Simulation summary

Formula; Symmetry; Case; Functional; Remark; Result; lab value
ScTlSe₂; #166; -3.6% [0001] uniaxial strain; GGA-PBEsol; -; mean transverse normal strain 1.195 %; -
GaAlN₂; #8; -; r²SCAN; doubtful: it includes the strain energy of another functional's geometry; enthalpy of formation -1.13 eV per atom; -
Ti₄MoAl₃; #8; -2% (100) biaxial strain; GGA-PBE; doubtful: the average over energy may be far from the value at the Fermi level itself, and can even change the other way; electronic DOS in a window of about ±0.2 eV centered on the Fermi energy 0.814 states/eV per atom; -
Ga2AlSb3; P3m1; -; GGA-PBEsol; -; volume per atom 28.8 Å³ per atom; -
strontium hafnate; #160; -; PET-MAD-S 1.6+D3(BJ) (machine-learned potential); -; volume per atom 13.8 Å³ per atom; -
aluminum; -; -; GGA-PBEsol; -; volume per atom 16.0 Å³ per atom; volume = 16.60 Å³/atom (diffraction)
In2GaAlO6; P-6m2; -; HSE06@PBE; -; theoretical bandgap 3.45 eV; -
PtHgIn; #160; -; optB88-vdW; -; "electronic DOS in a window of about ±0.4 eV centered on the Fermi energy 0.424 states/eV per atom; energy relative to the P3m1 ordering with 67% unlike pairs -9.162 meV/atom"; -